formula	symmetry	measured	method	modulus of rigidity (G) [GPa]	Young's modulus E [GPa]
hexagonal Al3AuPa2	P6_3/mmc, No. 194	-	DFT (r2SCAN)	77	188
tetragonal TaTiN2	P4/mmm, No. 123	-	r2SCAN+rVV10	182	463
cubic Rh3Gd	Pm-3m, No. 221	-	DFT (r2SCAN)	76	198
orthorhombic BiPdCa	Pnma, No. 62	-	r2SCAN+rVV10	28	74
orthorhombic K2CuF4 (potassium tetrafluorocuprate(II))	Cmce, No. 64	K2CuF4 (tetragonal): shear modulus = 20.28 GPa (298 K, Hill average of single-crystal constants, Brillouin scattering)	r2SCAN+U+rVV10	21	55
tetragonal PtS (platinous sulfide)	P4_2/m, No. 84	-	DFT (r2SCAN)	56	150
AlTeI	P21/c	-	r2SCAN+rVV10	10	25
tetragonal InCdCuSe3	I-42d, No. 122	InCdCuSe3 (alloy, F-43m): shear modulus = 19.4 GPa (295 K, from pulse-echo speeds of sound), Young's modulus = 52.84 GPa (295 K, from pulse-echo speeds of sound)	r2SCAN+rVV10	19	53